First-principles data

| formula | symmetry | case | measured | theory | remark | result |
|---|---|---|---|---|---|---|
| wurtzite InN | - | uniaxial [1-100] strain of +1.5% | unstrained InN (P63mc): volume = 15.39 Å³/atom (diffraction) | GFN1-xTB (tight binding) | - | volume per atom 17.5 Å³/atom |
| Al2BaHfO6 | R32 | - | - | PBEsol | - | CBM effective mass 0.53 m_e |
| wurtzite CdTe | P63mc | - | CdTe (F-43m): electron mass = 0.11 m_e (density-of-states) | PBE | - | CBM effective mass 0.06 m_e |
| C | Fd-3m | - | Poisson's ratio = 0.07 (diamond, CVD), Vickers hardness = 10000 kgf/mm² (diamond), longitudinal speed of sound = 18 km/s (diamond, 293 K), transverse speed of sound = 12.8 km/s (diamond), Debye temperature = 2230 K (diamond, low-temperature value) | PBE | - | ν (Hill average) 0.074; empirical-model Hv 78.20 GPa; polycrystalline longitudinal sound velocity 17.94 km s⁻¹; transverse elastic wave velocity in the polycrystal 12.17 km s⁻¹; Debye temperature ΘD from the average sound velocity 2212 K |
| Ge4N4OS | Cm | - | - | HSE06@PBE | - | computed minimum direct band gap 4.234 eV |
| VNbN2 | P-6m2 | +3% biaxial strain in the (11-20) plane | - | PBEsol | - | density of states at the Fermi energy 0.290 states/eV per atom; mean carrier speed at the Fermi energy 3.001 10⁵ m/s |
| trirutile O6Ta2Zn | - | - | O6Ta2Zn (Pbcn): band gap = 4.36 eV | r2SCAN | - | computed VBM–CBM gap 3.44 eV |
| HfNbO8Zr2 | I-4 | - | - | MACE-MPA-0 (machine-learned potential) | - | volume per atom 11.5 Å³/atom |
| Mg2O5Zn3 | R3m | biaxial ε∥ = -0.75%, (11-20) plane | - | PBEsol | - | volume per atom 11.8 Å³/atom |
| PbSSnTe | P2/m | - | - | WC | doubtful: it includes the strain energy of another functional's geometry | configurational energy (R3m ordering taken as zero) 1.393 meV/atom |
| cubic perovskite KNbO3 | - | - | KNbO3 (P4mm): volume = 12.98 Å³/atom (diffraction) | PBE | - | volume per atom 13.0 Å³/atom |
| GaSeTeTl | P4mm | - | - | r2SCAN | doubtful: it includes the strain energy of another functional's geometry | ΔHf -0.08 eV per atom |
| Ca2FeO6Ti | P4/mmm | - | - | PBEsol | - | single-crystal elastic constant C13 104.8 GPa; single-crystal elastic constant C33 357.6 GPa; single-crystal elastic constant C44 96.39 GPa; largest on-site spin moment 2.474 Bohr magnetons; ν (Hill average) 0.259; polycrystalline longitudinal sound velocity 8.645 km s⁻¹ |
| Br8CdHg3 | P-42m | - | - | PET-OMat-S+D3(BJ) (machine-learned potential) | - | volume per atom 33.2 Å³/atom |
| O6Si2Sn | C222 | - | - | LDA | - | D_calc 3.138 g/cm3; mean NN distance 1.648 Å; unit-cell parameter a 5.195 Å; unit cell dimension b 9.446 Å; lattice parameter c 5.843 Å; average distance from the Sn site to its 4 nearest neighbors 1.903 Å |
| Ga2LiPd | Fm-3m | - | volume = 13.87 Å³/atom (diffraction) | r2SCAN | - | volume per atom 14.2 Å³/atom |
| BKMgO3 | P63/mmc | - | BKMgO3 (P213): volume = 13.30 Å³/atom (295 K, diffraction) | LDA | - | volume per atom 10.6 Å³/atom |
| Pb2Se2VO8Cl | P21 | at 4 GPa | Pb2Se2VO8Cl (P21) at ambient pressure: volume = 15.75 Å³/atom (293 K, diffraction) | LDA | - | volume per atom 13.9 Å³/atom |
| Cd6S5Se | P-4m2 | - | - | PBEsol | - | unit-cell parameter a 4.151 Å; lattice parameter c 17.58 Å; D_calc 5.010 g/cm3; mean NN distance 2.533 Å |
| Se6Sn2Ti | R-3 | (0001) plane strained biaxially by -1.5%, remaining dimensions unchanged | - | LDA | - | density of states N(E) averaged over approximately EF ± 0.2 eV 0.478 states/eV per atom; strain energy 4.837 meV/atom; average in-plane stress (σxx + σyy)/2 (tensile > 0) -2.244 GPa |
| Co3CuNi3Pt | P-4m2 | - | - | MACE-MPA-0 (machine-learned potential) | - | Hill-averaged shear modulus GH 103.2 GPa; Young's modulus E in the Hill approximation 264.6 GPa; single-crystal elastic constant C11 295.3 GPa; single-crystal elastic constant C12 145.9 GPa; single-crystal elastic constant C13 160.9 GPa; single-crystal elastic constant C33 297.1 GPa |
| B2 MnPd | Pm-3m | - | MnPd (CuAuI type, P4/mmm): ordered moment = 4.4 μB (for Mn, 298 K, neutron diffraction) | LDA | not the ground state | density of states N(E) averaged over approximately EF ± 0.2 eV 0.685 states/eV per atom; mean carrier speed at the Fermi energy 4.993 10⁵ m/s; spin polarisation in the vicinity of the Fermi level -47.69 %; largest on-site spin moment 3.727 Bohr magnetons |
| NaO | P-62m | biaxial ε∥ = -1.6%, (11-20) plane | - | MACE-MPA-0 (machine-learned potential) | - | strain energy 2.353 meV/atom; average in-plane stress (σxx + σyy)/2 (tensile > 0) -1.827 GPa |
| As2BGa5N4 | P3m1 | - | - | PET-MAD-S 1.6 (machine-learned potential) | - | single-crystal elastic constant C44 63.46 GPa; ν (Hill average) 0.273; empirical-model Hv 11.27 GPa; polycrystalline longitudinal sound velocity 6.389 km s⁻¹; transverse elastic wave velocity in the polycrystal 3.570 km s⁻¹; Debye temperature ΘD from the average sound velocity 498.6 K |